Computed values

Cd3ZnS4 in P3m1, Cu substituting for Zn (site 1 of 2), 1 in 6 | r²SCAN | total magnetic moment per cell 1 Bohr magnetons | highest spin moment of any atom 0.437 Bohr magnetons
zincblende aluminum phosphide in #216, Te_Al, with 6.25% tellurium | optB86b-vdW (remark: doubtful) | total magnetic moment per cell 0.007 Bohr magnetons | highest spin moment of any atom 0.000 Bohr magnetons
tetragonal Nb2Si25C27 in #119, middle dopant–dopant configuration | GGA-PBEsol (remark: doubtful: the moment doesn't fit the electron count, so bands are partly filled on this k-mesh) | total magnetic moment per cell 0.518 Bohr magnetons | highest spin moment of any atom 0.101 Bohr magnetons
anti-bixbyite zinc nitride, Ge_N (site 1 of 2), 1 out of 16 | LDA (remark: doubtful) | total magnetic moment per cell 0.470 Bohr magnetons | highest spin moment of any atom 0.188 Bohr magnetons
Li2MoOF5 in Cm, neutral Mo-on-Li antisite, 27-atom cell | r2SCAN+rVV10 | total magnetic moment per cell 8 Bohr magnetons
tetragonal Rh4CoAl5 in #123, Ni_Co, 1 out of 4 | r²SCAN (remark: doubtful) | total magnetic moment per cell 2.761 Bohr magnetons
triclinic Nb2MoO8 in #1, Sn_Nb (site 2 of 2), 1 out of 6 | optB88-vdW (remark: doubtful) | total magnetic moment per cell 0.103 Bohr magnetons | highest spin moment of any atom 0.019 Bohr magnetons
rhombohedral Li3CuCl4 in #160, Te_Cl (site 4 of 4), 1 out of 16 | GGA-PBEsol (remark: doubtful: the moment doesn't fit the electron count, so bands are partly filled on this k-mesh) | total magnetic moment per cell 0.778 Bohr magnetons | highest spin moment of any atom 0.190 Bohr magnetons
Cd2SeTe in Pmm2, neutral Cd vacancy (site 5 of 6), 24-atom cell | r2SCAN+D3(BJ)-ATM (remark: doubtful) | total magnetic moment per cell 0.296 Bohr magnetons | highest spin moment of any atom 0.041 Bohr magnetons
rhombohedral Cd5HgSSe5 in #146, neutral H_i, supercell size: 24 atoms | r2SCANh (remark: doubtful) | total magnetic moment per cell 0.500 Bohr magnetons | highest spin moment of any atom 0.124 Bohr magnetons
rhombohedral ordered Cs0.2Rb0.8I in #166, Sr_Rb (site 2 of 2), 1 out of 12 | HSE (remark: doubtful) | total magnetic moment per cell 0.500 Bohr magnetons | highest spin moment of any atom 0.031 Bohr magnetons
tetragonal LiZn2GaO4 in #121, neutral Va_Zn, supercell size: 32 atoms | r2SCAN+D3(BJ) | total magnetic moment per cell 2 Bohr magnetons | highest spin moment of any atom 0.418 Bohr magnetons
YHfCo4 in F-43m, neutral Co-on-Hf antisite, 24-atom cell | r²SCAN (remark: doubtful: two programs disagree under PBEsol) | total magnetic moment per cell 19.85 Bohr magnetons
FeCoAl in P3m1, neutral Fe vacancy (8-fold site), 36-atom cell | GGA-PBEsol (remark: doubtful) | total magnetic moment per cell 26.15 Bohr magnetons
rhombohedral cesium hexafluoroiodate(V) in #148, S_F, 1 out of 18 | LDA | total magnetic moment per cell 1 Bohr magnetons | highest spin moment of any atom 0.300 Bohr magnetons
triclinic ordered CdS0.5Se0.125Te0.375 in #1, neutral Va_Cd (site 3 of 8), supercell size: 32 atoms | GGA-PBEsol (remark: doubtful) | total magnetic moment per cell 0.324 Bohr magnetons | highest spin moment of any atom 0.072 Bohr magnetons
rhombohedral MgLa2VO6 in #148, neutral Va_O, supercell size: 30 atoms | TASK | total magnetic moment per cell 5 Bohr magnetons | highest spin moment of any atom 1.769 Bohr magnetons
Fe-langasite Sr3Fe3Si2NbO14, In_Si, 1 out of 6 | optB86b-vdW+U (remark: not the ground state) | total magnetic moment per cell 44 Bohr magnetons | highest spin moment of any atom 4.307 Bohr magnetons
Fe2NiAl3 in P4/mmm, Pb substituting for Al (next to 6 Al and 8 Fe), 1 in 12 | v2-sregTM (remark: doubtful) | total magnetic moment per cell 1.337 Bohr magnetons
rhombohedral GdTlSe2 in #166, Mg_Tl, 1 out of 7 | GGA-PBEsol (remark: doubtful) | total magnetic moment per cell 48.25 Bohr magnetons | highest spin moment of any atom 6.883 Bohr magnetons
D019 Fe3Ge in P63/mmc | r²SCAN | total magnetic moment per cell 43.02 Bohr magnetons | highest spin moment of any atom 2.477 Bohr magnetons [experiment: ordered moment = 2 μB (hexagonal kagome, Mn3Sn type, for Fe)]
orthorhombic ordered Ga0.75Al0.25As0.875Sb0.125 in #25, neutral Va_As (site 2 of 4), supercell size: 32 atoms | r²SCAN (remark: doubtful: the moment doesn't fit the electron count, so bands are partly filled on this k-mesh) | total magnetic moment per cell 0.778 Bohr magnetons | highest spin moment of any atom 0.110 Bohr magnetons
Rb2AgBr3 in Pnma, neutral Ag vacancy, 48-atom cell | GGA-PBEsol (remark: doubtful: the moment doesn't fit the electron count, so bands are partly filled on this k-mesh) | total magnetic moment per cell 0.897 Bohr magnetons | highest spin moment of any atom 0.082 Bohr magnetons
rhombohedral potassium dichloroiodate in #166, Te_I, 1 out of 7 | HSE | total magnetic moment per cell 1 Bohr magnetons | highest spin moment of any atom 0.484 Bohr magnetons
trigonal ordered WS0.25Te1.75 in #156, neutral Va_Te (site 3 of 7), supercell size: 36 atoms | LDA | total magnetic moment per cell 0.000 Bohr magnetons | highest spin moment of any atom 0.000 Bohr magnetons
Ta2O5 in Pmmn, Al substituting for Ta, 25% Al | r²SCAN | total magnetic moment per cell 2 Bohr magnetons | highest spin moment of any atom 0.969 Bohr magnetons
AgMnInTe3 in P1, neutral Ag-on-Mn antisite, 36-atom cell | LDA (remark: doubtful: the moment doesn't fit the electron count, so bands are partly filled on this k-mesh) | total magnetic moment per cell 4.354 Bohr magnetons | highest spin moment of any atom 4.588 Bohr magnetons
melilite-type Sr2MnGe2OS6, Sb_Ge, 1 out of 8 | r2SCAN+rVV10 (remark: not the ground state) | total magnetic moment per cell 21 Bohr magnetons | highest spin moment of any atom 4.349 Bohr magnetons
monoclinic ordered Cd0.625Hg0.25Zn0.125S in #8, neutral Va_Cd (site 3 of 5), supercell size: 48 atoms | LDA (remark: doubtful: the moment doesn't fit the electron count, so bands are partly filled on this k-mesh) | total magnetic moment per cell 0.841 Bohr magnetons | highest spin moment of any atom 0.172 Bohr magnetons
tetragonal Cs5AuO2Se in #123, Pt_Au, 1 out of 4 | r²SCAN | total magnetic moment per cell 1 Bohr magnetons | highest spin moment of any atom 0.423 Bohr magnetons
triclinic NiTeO4 in #2, neutral O_i, supercell size: 36 atoms | PBEsol+U | total magnetic moment per cell 0.000 Bohr magnetons | highest spin moment of any atom 1.765 Bohr magnetons
MgZrF6 in Fm-3m, Nb substituting for Zr, 1 in 4 | TM | total magnetic moment per cell 1 Bohr magnetons | highest spin moment of any atom 0.809 Bohr magnetons